With hybrid DFT (HSE06), we obtain for MgNiSn₂ (space group No. 65) a calculated band gap of 0.00 eV.
Calculations on LiPrGe (space group No. 189) with DFT (r2SCAN) yield a largest spin moment on one atom of 2.066 μB.
Calculations on a neutral Yᵢ center in Ba₃YNb₂O₉ (space group No. 164) (30 atoms per supercell) with optB88-vdW yield a density of states within about 0.4 eV of the Fermi level of 0.291 states/eV per atom.
Calculations on the (112̄0) face of CdInSbS (space group No. 160) (8.8-Å-thick slab) with hybrid DFT (HSE06) yield an ionization potential of 5.48 eV.
Calculations on Ta₂VMo₃ (space group No. 123) with DFT-PBEsol yield a bulk modulus of 244 GPa.
Calculations on a neutral V_{Br} center (site 1 of 2) in InTaOBr₄ (space group No. 1) (28 atoms per supercell) with hybrid DFT (HSE06) yield a calculated widest gap near the Fermi level of 1.552 eV and a calculated gap between filled and empty levels of 0.000 eV.
With PET-OMat-S (machine-learned potential), we obtain for Ti₂TaSi₆ (space group No. 21) a bulk modulus of 151 GPa.
Calculations on TaNi₃ (space group No. 166) with optB88-vdW yield a density of states within about 0.4 eV of the Fermi level of 0.685 states/eV per atom.
Calculations on the (100) face of Ti₂WB₂ (space group No. 127) (6.0-Å-thick slab) with r²SCAN+D3(BJ)-ATM yield a work function of 3.88 eV.
Calculations on Ba₂SrIn₂As₂P₂ (space group No. 8) with DFT-PBEsol yield a calculated band gap of 0.22 eV.
Calculations on Sc₄PdCu₂Ga (space group No. 166) with DFT (r2SCAN) yield a volume of 17.7 Å³ per atom.
Calculations on the (101̄0) face of Au₃Cu₂Zn₃ (space group No. 189) (6.0-Å-thick slab) with DFT (r2SCAN) yield a mean distance to the nearest neighbour of 2.571 Å, a distance between the film's outermost nuclei of 4.182 Å and a shortest distance between two atoms of 2.487 Å.
With PET-OMAD-S (machine-learned potential), we obtain for the (110) face of Hf₃CuC (space group No. 63) (9.5-Å-thick slab) a surface energy of 2.24 J/m².
Calculations on Nb substituting for Ta in BaTa2O6 (space group C2/m) (1 in 12) with DFT (r2SCAN) (remark: doubtful: the cell isn't fully relaxed) yield a calculated widest gap near the Fermi level of 4.361 eV and a calculated gap between filled and empty levels of 4.361 eV. As measured, undoped BaTa2O6 (orthorhombic) has a band gap of 4.1 eV.
Calculations on a Ga_{In} center (next to 4 Au and 2 Ni) in NiAu₅In₄ (space group No. 2) (1 of 12 replaced) with DFT (r2SCAN) yield a lattice constant b of 5.450 Å, a mean distance from the doped site to its 6 nearest neighbours of 2.658 Å and a change in volume per atom of -1.143 %.
With hybrid DFT (HSE06), we obtain for Bi substituting for Cu in chalcopyrite CuAlS2 (space group I-42d) (1 in 8) a calculated widest gap near the Fermi level of 1.362 eV and a calculated gap between filled and empty levels of 1.362 eV. In the lab, undoped CuAlS2 (I-42d) shows a band gap of 3.5 eV (optical absorption and thermoreflectance).
With DFT (LDA), we obtain for the (110) face of MoNi₂Al (space group No. 123) (5.7-Å-thick slab) (remark: doubtful: it includes the strain energy of another functional's geometry) a surface energy of 2.54 J/m².
With DFT (r2SCAN), we obtain for the (010) surface of Mn2Rh3Ge (space group Cmmm) (12.8 Å film) a density of states within about 0.2 eV of the Fermi level of 0.437 states/eV per atom, a spin polarisation near the Fermi level of 34.11 % and a largest spin moment on one atom of 4.237 μB.
Calculations on the (11-20) surface of Ta2NbSiC4 (space group P3m1) (8.2 Å film) with hybrid DFT (HSE06) yield a calculated band gap of 0.00 eV.
Calculations on the (010) face of ScNbP (space group No. 62) (3.5-Å-thick slab) with DFT (r2SCAN) yield a calculated band gap of 0.00 eV.
Calculations on the (010) surface of AuSn4Sb (space group C2/c) (8.7 Å film) with DFT-PBEsol (remark: doubtful) yield a density of states within about 0.2 eV of the Fermi level of 0.547 states/eV per atom.
Calculations on a La_{Ca} center in CaIn₂Bi₂ (space group No. 194) (1 of 6 replaced) with DFT-PBEsol (remark: doubtful) yield a substitution energy of 0.04 eV.
Calculations on the (110) face of rutile TiO₂ (6.5-Å-thick slab) with hybrid DFT (HSE06) yield a calculated smallest direct gap of 3.943 eV. In experiments on bulk TiO2 (rutile, P42/mnm), the smallest direct gap is 3.2 eV.
With DFT (r2SCAN), we obtain for Zr4Nb2Fe3Zn3 (space group C2/m) a volume of 16.7 Å³ per atom.
Calculations on MoAl5 (space group P6322) with DFT (r2SCAN) yield a lattice constant a of 4.873 Å and a lattice constant c of 8.831 Å. As measured, it has a = 4.912, c = 8.86 Å (diffraction).
With r²SCAN+SOC, we obtain for La₂Pd₃AgGe₄ (space group No. 115) a density of states within about 0.4 eV of the Fermi level of 0.457 states/eV per atom.
Calculations on a neutral La vacancy in LaRh4Ge2 (space group P42/mnm) (28-atom cell, from the pure elements) with DFT (r2SCAN) yield a defect formation energy of 3.91 eV.
With DFT (r2SCAN), we obtain for the (010) face of IrPdSi₂ (space group No. 11) (3.5-Å-thick slab) a surface energy of 1.72 J/m².
With DFT (r2SCAN), we obtain for an Au_{Ni} center in HfPt₂Ni (space group No. 123) (Au doping level: 12.5%) a lattice constant a of 3.955 Å, a lattice constant c of 3.901 Å, a mean distance from the doped site to its 12 nearest neighbours of 2.836 Å and a change in volume per atom of 1.523 %.
Calculations on a Te_{P} center in Be₂Sn₂PAs₃ (space group No. 5) (1 of 6 replaced) with hybrid DFT (HSE06) yield a calculated widest gap near the Fermi level of 1.267 eV and a calculated gap between filled and empty levels of 0.000 eV.
Calculations on a P_{S} center in Y₆ZnTe₃S₂ (space group No. 12) (1 of 6 replaced) with DFT (r2SCAN) yield a lattice constant a of 7.185 Å, a lattice constant b of 12.40 Å, a lattice constant c of 7.407 Å, a mean distance from the doped site to its 6 nearest neighbours of 2.810 Å and a change in volume per atom of 0.392 %.
With SG4, we obtain for the (112̄0) face of NiAs-type NbS (space group No. 194) (9.8-Å-thick slab) a work function of 3.87 eV.